DFT-r2SCAN run on NbRh3In2 in P4/mmm finished: volume = 16 Å³ per atom
DFT-r2SCAN run on In₂CaSr₂As₄ in C2/m finished: volume = 27 Å³ per atom
LAK run on Ba₄SeTe₃ in Cmmm finished: volume = 44 Å³ per atom
DFT-PBEsol run on AgWHf in P4/nmm finished: volume = 17 Å³ per atom
DFT-PBEsol run on Y2NiSi2 in C2/m finished: volume = 18 Å³ per atom
DFT-r2SCAN run on Hf₅CN₄ in C2/m finished: volume = 12 Å³ per atom
DFT-r2SCAN run on Zn₃Au₄Ni in P4/mmm finished: volume = 15 Å³ per atom
DFT-PBEsol run on CoFeIr₂Zr₂ in C2/m finished: volume = 15 Å³ per atom
DFT-r2SCAN run on Ga₄Y in Imma finished: volume = 19 Å³ per atom
SevenNet-l3i5 (machine-learned potential) run on KAgF₃ (potassium silver trifluoride) in I4/mcm finished: volume = 17 Å³ per atom [experimental value: KAgF3 (Cmmm): volume = 16.10 Å³/atom (diffraction)]
SevenNet-0 (machine-learned potential) run on Ag₃Ti₂ in P4/nmm finished: volume = 18 Å³ per atom
DFT-r2SCAN run on BiAlS₂ in P2/c finished: volume = 22 Å³ per atom
HSE06+D3 run on ScBr2I in C2/m finished: volume = 35 Å³ per atom
MACE-MPA-0 (machine-learned potential) run on Cu₆Ni₆AgCo₂ in Fmm2 finished: volume = 12 Å³ per atom
DFT-r2SCAN run on NiRu₅ in R32 finished: volume = 13 Å³ per atom
PET-OMAD-S+D3(BJ) (machine-learned potential) run on CaSb₂O₄ in C2/m finished: volume = 15 Å³ per atom